We ran PBEsol+D3 on As2 In5 P3 (R3m) (under uniaxial strain of +1.5% in the [0001] direction) and found that its mean atomic volume is 27 Å³/atom.
When Bi1 Cd3 Sb1 (Cmme) is calculated with PBE, the mean atomic volume is 33 Å³/atom.
We ran PET-OMAD-S (machine-learned potential) on GePtS2Se2 (P2/m) (remark: doubtful: it includes the strain energy of another functional's geometry) and found that its formation energy from the elements is -0.3 eV/atom.
When F8 Mg2 V1 (I-42m) is calculated with PBE+U, the largest atomic spin magnetic moment is 1.000 μB.
When manganese(II) sulfide (Cmc2_1) (under uniaxial strain of -0.75% in the [100] direction) is calculated with PBEsol, the mean atomic volume is 19 Å³/atom. When unstrained MnS (F-43m) is measured, the volume is 21.95 Å³/atom (diffraction).
When MgScGaO4 (R3m) (+1.6% biaxial strain in the (0001) plane) is calculated with PBEsol, the lattice parameter a is 3.352 Å, the cell length c is 24.66 Å, the ρ_calc is 4.214 g cm⁻³, the mean nearest-neighbour distance is 1.977 Å, the min. Ga–1NN distance is 1.910 Å and the longest center-to-vertex distance in the Ga coordination polyhedron is 1.955 Å.
When molybdenum mononitride (P6_3/mmc) (-0.8% (10-10) biaxial strain) is calculated with PET-OMat-S (machine-learned potential), the strain energy per atom is 2.791 meV/atom and the direction-averaged in-plane stress σ_ip (positive for tension) is -5.661 GPa.
When Ti2TaMoSe8 (Pmm2) (+1.2% biaxial strain in the (010) plane) is calculated with PBEsol, the density of states within about 0.4 eV of the Fermi energy is 0.493 states/eV per atom.
When Ni2 Pd1 Pt1 Si4 (Pm) (-1.2% (100) biaxial strain) is calculated with PBEsol, the lattice parameter a is 5.396 Å, the lattice parameter b is 3.390 Å, the cell length c is 11.47 Å, the ρ_calc is 8.405 g cm⁻³, the mean nearest-neighbour distance is 2.325 Å and the min. Pt–1NN distance is 2.406 Å.
We ran HSE03 on Al1 Ga5 N5 P1 (P3m1) and found that its computed energy gap is 0.0 eV.
When a sheet of NbS2 is calculated with PBEsol, the formation energy from the elements is -1.1 eV/atom.
We ran PBEsol on stannite-type copper cadmium tin selenide and found that its ρ_calc is 5.810 g cm⁻³, its mean nearest-neighbour distance is 2.451 Å, its lattice parameter a is 5.813 Å, its cell length c is 11.40 Å and its Cd-site bond length averaged over the 4 nearest neighbours is 2.645 Å. When Cu2CdSnSe4 (I-42m) is measured, the density is 5.77 g/cm³ (stannite, 298 K) and a = 5.826 Å (tetragonal).